Calculated properties

Sn2MoHfS8 in No. 12, +1.5% (010) biaxial strain by PBEsol → volume 22.8 Å³/atom
AlCu3S4 in No. 121, ε_[001] = +2.25%, uniaxial by HISS → volume 18.0 Å³/atom
Ba2As in No. 139 by r²SCAN+SOC → volume 38.1 Å³/atom; vs measured: volume = 38.07 Å³/atom (diffraction)
SnGaTi4 in No. 187, -4.5% (11-20) biaxial strain by optB88-vdW → volume 16.4 Å³/atom
Mg4HgCdS6 in No. 156 by PET-OMat-S (machine-learned potential) → volume 24.2 Å³/atom
Fr2AgInCl6 in Fm-3m by PBEsol → volume 28.4 Å³/atom
SrAu5 in F-43m by PBEsol → volume 19.8 Å³/atom; vs measured: SrAu5 (P6/mmm): volume = 21.10 Å³/atom (diffraction)
V4CN3 in No. 35 by PBEsol → volume 8.5 Å³/atom
ordered Ga0.5Al0.5P in No. 160, pressure: 6 GPa by SevenNet-l3i5 (machine-learned potential) → volume 19.5 Å³/atom
MnSr2O3 in No. 71 by rigid-ion Morse (force field) (remark: doubtful: it relaxed to a cell whose proportions differ from the given one's by over 8%) → volume 15.6 Å³/atom
Y3BiSe4F4 in P3m1 by rVV10 → volume 19.9 Å³/atom
AuPd7 in No. 225 by mBEEF → volume 15.0 Å³/atom